Simulation summary

BeOsSi (I4mm, No. 107) | N12 | volume: 11 Å³ per atom
Ag2HgGeS3Se (Cm) | PET-OMat-S+D3(BJ) (machine-learned potential) | volume: 23 Å³ per atom
Nb₂Pt₃ (Immm, No. 71) | mBEEF | volume: 16 Å³ per atom
ZrSi₅N₈ (F-43m, No. 216) | DFT-HSE06 | volume: 9 Å³ per atom
NaAcSbH (P-6m2, No. 187), -1% uniaxial strain along [0001] | DFT-r2SCAN | volume: 24 Å³ per atom
In₂GaAlN₄ (P-42m, No. 111) | PET-OMat-S (machine-learned potential) | volume: 13 Å³ per atom
La₄Te₃SeCl₄ (Fmm2, No. 42) | HSE06+D3(BJ) | volume: 34 Å³ per atom
Ti₄NbCo₅ (P4/mmm, No. 123), at 3 GPa | DFT-r2SCAN | volume: 13 Å³ per atom
CdCN₂ (I-42d, No. 122), -1.5% biaxial strain in the (100) plane | HISS | volume: 17 Å³ per atom [measured: unstrained CdCN2 (R-3m): volume = 13.10 Å³/atom (diffraction)]
BaCa₂Zn₂ (Cmmm, No. 65) | DFT-HSE06 | volume: 35 Å³ per atom
BaMgS2 (Cmcm) | DFT-HSE06 | volume: 26 Å³ per atom
CClF₃ (Cmc2₁, No. 36), at 8 GPa | HSE06+D3 | volume: 12 Å³ per atom
ZnAsS₃ (C2/m, No. 12), +1.5% biaxial strain in the (001) plane | r2SCAN+D3(BJ) | volume: 21 Å³ per atom
Mg₂Sn₃S₃Se₂ (R-3m, No. 166) | optB88-vdW | volume: 23 Å³ per atom
A15 V3Ge (Pm-3n) | HSE12s | volume: 13 Å³ per atom [measured: volume = 13.55 Å³/atom (diffraction)]
BaIn₂ (P6₃/mmc, No. 194) | TM | volume: 31 Å³ per atom
Pt₂IrCu₃ (P4/mmm, No. 123) | DFT-PBEsol | volume: 13 Å³ per atom
HfZrCo₂Zn (Imm2, No. 44), +0.75% uniaxial strain along [010] | HSE12s | volume: 15 Å³ per atom
In2Ga3As4Bi (I-4m2) | PET-MAD-S 1.6 (machine-learned potential) | volume: 27 Å³ per atom
InAl₃NSb₃ (R3m, No. 160) | SevenNet-0 (machine-learned potential) | volume: 26 Å³ per atom
Ag₄In₃SnSb₄ (Pm, No. 6) | PET-OMAD-S (machine-learned potential) | volume: 23 Å³ per atom
KAgZrF₆ (P312, No. 149), at 5 GPa | DFT-r2SCAN | volume: 16 Å³ per atom
NbZrCGe (P-6m2, No. 187) | HSE12s | volume: 15 Å³ per atom
Mg₂YCo₂ (I4/mmm, No. 139) | DFT-HSE06 | volume: 20 Å³ per atom